{"formula": "Cs2W3O9(TeO3)", "sg": "P63", "xc": "r2SCAN0", "bulk elastic modulus [GPa]": 59}
{"formula": "tetragonal barium acetylide", "sg": "I4/mmm", "xc": "PBEsol", "cell volume per atom [Å3/atom]": 22.3}
{"formula": "alpha-lanthanum(III) sulfide", "xc": "r2SCAN", "longitudinal sound speed cl [km s⁻¹]": 4.94, "vT [km s⁻¹]": 2.65, "θD [K]": 300, "experimental value": "Debye temperature 317 K (α)"}
{"formula": "SrIn2As2", "sg": "P6_3/mmc", "xc": "r2SCAN+rVV10", "E_form [eV/atom]": -0.80}
{"formula": "YNi2B2C (yttrium nickel borocarbide)", "sg": "I4/mmm", "xc": "RPBE", "cell volume per atom [Å3/atom]": 11.1}
{"formula": "KNb3O8 (potassium triniobate)", "sg": "Cmcm", "xc": "PBE", "cell volume per atom [Å3/atom]": 15.6, "experimental value": "volume 14.91 Å³/atom (diffraction)"}
{"formula": "PdSe (palladium monoselenide)", "sg": "P4_2/mbc", "xc": "OFR2", "E_form [eV/atom]": -0.36}
{"formula": "perovskite gadolinium scandium oxide", "xc": "LDA", "spin moment at the Gd site [μB]": 6.75}